DFT results

compound & space group & case & lab value & theory & remark & result \\
\hline
CaLaSi$_2$ & Cmcm, no. 63 & - & - & r²SCAN & - & formation enthalpy -0.69 eV per atom \\
Sc$_2$HfB$_6$(10$\bar{1}$0) & P6/mmm, no. 191 & 4.7 Å film & - & HSE & doubtful & electron work function 4.17 eV \\
wurtzite cadmium selenide(10$\bar{1}$0) & P6$_3$mc, no. 186 & 3.7 Å film & CdSe (P63mc): ionisation energy 6.62 eV (photoemission) & r2SCAN+D4 & - & IP 5.83 eV \\
La$_4$PtZn$_3$ & P4/mmm, no. 123 & neutral Pt vacancy (V$_{\mathrm{Pt}}$), 32-atom cell, from the pure elements & - & SG4 & doubtful: it includes the strain energy of another functional's geometry & defect formation energy 2.20 eV \\
K$_2$Ni$_4$TeSe$_3$ & Amm2, no. 38 & - & - & HSE & doubtful: the reference from which the result counts may be unsound & mixing energy relative to KNi$_2$Te$_2$ and KNi$_2$Se$_2$ in the I4/mmm structure -36.01 meV atom⁻¹ \\
Ga$_5$Ge(010) & Cmmm, no. 65 & 6.0 Å film & - & GGA-PBEsol & - & surface energy per unit area 0.67 J/m² \\
Sr$_3$CaZn$_2$ & P4/mmm, no. 123 & neutral Ca vacancy (V$_{\mathrm{Ca}}$), 24-atom cell & - & HSE & - & DOS within ~0.4 eV of E$_F$ 0.731 states/eV per atom \\
3R-copper aluminum oxide & - & substitutional Sn impurity at the Al site (Sn$_{\mathrm{Al}}$), 1 in 13 & - & r²SCAN & - & lattice constant a 2.876 Å; c 17.11 Å; ⟨d$_{NN}$⟩ (dopant site, 6-fold coordination) 2.059 Å; relative change in volume per atom 3.245 % \\
La$_2$NiGaSi$_2$ & Imm2, no. 44 & - & - & GGA-PBEsol & - & θ$_D$ from elastic constants 327.8 K \\
GaAlB$_2$P$_4$(010) & Cm, no. 8 & 7.0 Å film & - & r²SCAN & - & mean NN distance 2.046 Å; slab thickness between the outermost nuclei 5.895 Å; closest atom–atom distance 1.913 Å \\
Zn$_3$S$_2$Se & P3m1, no. 156 & substitutional Cl impurity at the Se site (Cl$_{\mathrm{Se}}$), 1 in 4 & - & GGA-PBEsol & - & substitution energy 1.24 eV \\
Sr5Cu2O8 & I4/mmm & neutral B interstitial, 45-atom cell & - & GGA-PBEsol & doubtful: the moment doesn't fit the electron count, so bands are partly filled on this k-mesh & theoretical maximum gap around the Fermi energy 0.289 eV; theoretical gap between the highest occupied and lowest unoccupied levels 0.000 eV \\
Ga$_2$AlP$_3$ & Pm, no. 6 & substitutional Cd impurity at the Al site (Cd$_{\mathrm{Al}}$) (site 1 of 2), 1 in 4 & - & HSE & - & substitution energy 2.44 eV \\
In$_5$AlP$_3$As$_3$ & P1, no. 1 & substitutional N impurity at the P site (N$_{\mathrm{P}}$) (site 3 of 3), 1 in 6 & - & B3PW91 & - & theoretical maximum gap around the Fermi energy 0.800 eV; theoretical gap between the highest occupied and lowest unoccupied levels 0.800 eV \\
PtCu$_2$(11$\bar{2}$0) & P$\bar{3}$m1, no. 164 & 6.7 Å film & - & PET-OMat-S (machine-learned potential) & - & surface energy per unit area 1.79 J/m² \\
LaTaN$_2$O(010) & P2$_1$/m, no. 11 & 5.8 Å film & - & r2SCAN+D3(BJ)-ATM & - & surface energy per unit area 1.27 J/m² \\
Hf3MoRu2 & - & (110) film, about 11 Å thick, with Ir for the outermost Ru & - & HSE & - & electron work function 4.33 eV \\
Al$_2$Se$_5$ & C2/m, no. 12 & atomically thin sheet, 2 layers & - & PET-OMAD-S+D3(BJ) (machine-learned potential) & - & cleavage energy 0.52 J/m² \\
BaPt$_4$Si$_4$ & I4/m, no. 87 & - & - & HSE & doubtful: it includes the strain energy of another functional's geometry & formation enthalpy -0.97 eV per atom \\
Ca$_2$ZnNAs & P2$_1$/m, no. 11 & - & - & HSE & - & theoretical lowest direct bandgap 1.684 eV \\
CaCu$_4$Zn$_2$ & - & (101)-oriented film, about 8 Å thick (on the ordered crystal's own axes) & - & r²SCAN & - & electron work function 4.42 eV \\
CoPt$_4$Ni$_3$Si$_4$ & Pm, no. 6 & neutral H in an interstitial position (H$_{\mathrm{i}}$), 24-atom cell, from the pure elements & - & HSE & doubtful: it includes the strain energy of another functional's geometry & defect formation energy 0.81 eV \\
Fe$_9$Ge(010) & C2/m, no. 12 & 7.9 Å film & - & GGA-PBEsol & - & surface energy per unit area 2.63 J/m² \\
K2O6ICl & Pm & - & - & GGA-PBEsol & doubtful & formation enthalpy -0.96 eV per atom \\